Computed values

revPBE predicts that trigonal Ag$_{2}$HgTiO$_{4}$ (P-3m1) has a calculated electronic band gap of 0.00 eV. PBE0 gives monoclinic ScAlB$_{2}$N$_{4}$ (Pm) a calculated minimum vertical band gap of 4.111 eV. CHGNet 0.3.0 (machine-learned potential) gives tetragonal WMoO$_{6}$ (P4cc) (biaxial ε$_{∥}$ = -0.5%, (100) plane) a lowest optical phonon frequency at Γ (imaginary shown as negative) of -118.8 cm^-1. HSE06 hybrid DFT gives a 2D sheet of ZnLu$_{2}$S$_{4}$ (remark: doubtful) a valence band maximum below the vacuum level of 6.89 eV. DFT-LDA gives a 2D sheet of PbHgSe$_{2}$ (biaxial in-plane strain ε = -1.5%) a hole conductivity effective mass (directional harmonic mean) of 0.117 m0, a total energy per atom referenced to zero strain of 3.666 meV/atom and an average in-plane stress σ$_{2D}$ (+ tensile, − compressive) of -1.001 N/m. DFT (PBEsol) gives tetragonal In$_{2}$AlAsSb$_{2}$ (I-4m2) an atomic volume of 30.6 Å³/atom. GFN1-xTB (tight binding) predicts that wurtzite AlAs (biaxial ε$_{∥}$ = -1%, (10-10) plane) has an atomic volume of 21.4 Å³/atom. When unstrained AlAs (F-43m) is measured, the volume is 22.67 Å³/atom (diffraction). DFT-LDA gives CaSbCl (Fmmm) a D(E) averaged from about 0.2 eV below to about 0.2 eV above E$_{F}$ of 0.137 states/eV per atom. DFT (PBEsol) gives orthorhombic CaPtGa (Pnma) (-1% [100] uniaxial strain) a D(E) averaged from about 0.4 eV below to about 0.4 eV above E$_{F}$ of 0.522 states/eV per atom, a total energy per atom referenced to zero strain of 0.469 meV/atom and an axial stress under uniaxial loading (tensile positive) of -0.849 GPa. rev-vdW-DF2 gives hexagonal BN (P-6m2) (biaxial ε$_{∥}$ = +1.6%, (0001) plane) a calculated electronic band gap of 4.20 eV. In the lab, unstrained BN (P-6m2) shows an optical gap of 6.04 eV (deep-UV cryogenic micro-photoluminescence of the exciton). PET-OMAD-S (machine-learned potential) predicts that Ga5AlAs6 (Cm) has a lowest optical phonon frequency at Γ (imaginary shown as negative) of 51.54 cm^-1. MACE-MPA-0 (machine-learned potential) predicts that HfCo6Ge6 (P6/mmm) has an atomic volume of 13.3 Å³/atom. HSE06@PBE predicts that wurtzite ZnSe (biaxial ε$_{∥}$ = +1.5%, (0001) plane) has a calculated minimum vertical band gap of 2.322 eV. In the lab, unstrained ZnSe (wurtzite, P63mc) shows a band gap of 2.83 eV. r2SCAN meta-GGA predicts that orthorhombic MgZrTiO$_{5}$ (Amm2) (shear strain of +3% between the [100] and [010] directions) has a calculated electronic band gap of 3.45 eV. DFT (PBEsol) gives SbVSe2Te2 (P2/m) (+1% biaxial strain in the (100) plane) an a of 5.943 Å, a cell parameter along the b axis of 3.680 Å, a unit cell dimension c of 7.082 Å, a theoretical density of 6.281 g/cm^3, a mean nearest-neighbor separation of 2.599 Å and a min. Se–1NN distance of 2.461 Å. DFT (PBEsol) predicts that tetragonal Ba$_{2}$LiScO$_{4}$ (P4/mmm) (biaxial ε$_{∥}$ = -0.5%, (001) plane) has an a of 4.088 Å, a unit cell dimension c of 8.020 Å, a theoretical density of 4.838 g/cm^3, a mean nearest-neighbor separation of 2.116 Å, a min. O–1NN distance of 1.771 Å and a distance from O to its farthest first-shell neighbor of 2.044 Å. SevenNet-l3i5 (machine-learned potential) gives orthorhombic Cs$_{2}$Pt$_{3}$S$_{2}$Se$_{2}$ (Fmm2) (-3% [100] uniaxial strain) (remark: without LO-TO splitting) a highest Γ-point phonon frequency of 305 cm^-1. DFT (PBEsol) gives CsMnCl3 (R-3m) (remark: not the ground state) a conduction-band effective mass of 1.43 m0. GW (G₀W₀@PBE) predicts that orthorhombic GeSnO$_{4}$ (Cmmm) has a calculated electronic band gap of 2.64 eV. PET-OMAD-S (machine-learned potential) predicts that trigonal YLuO$_{3}$ (P3m1) (biaxial ε$_{∥}$ = +1.2%, (0001) plane) has an atomic volume of 13.4 Å³/atom. HSE03 gives a sheet of NiClI (-0.5% biaxial strain in its plane) a net spin moment of 0.67 μB per atom. DFT (PBE) predicts that orthorhombic TiTaRe$_{2}$ (Pmmm) (biaxial ε$_{∥}$ = +1%, (010) plane) has a D(E) averaged from about 0.2 eV below to about 0.2 eV above E$_{F}$ of 0.501 states/eV per atom. SCAN predicts that trigonal TiSi$_{4}$C$_{5}$ (P3m1) has a conduction-band effective mass of 1.02 m0. AM05 predicts that trigonal MnVAs$_{2}$ (P-3m1) has a D(E) averaged from about 0.2 eV below to about 0.2 eV above E$_{F}$ of 0.809 states/eV per atom, a ⟨v$_{F}$⟩ of 2.626 10⁵ m/s, a spin polarisation of the electronic states near the Fermi level of -17.37 % and a largest local spin magnetic moment μ$_{spin}$ of 2.404 μ_B.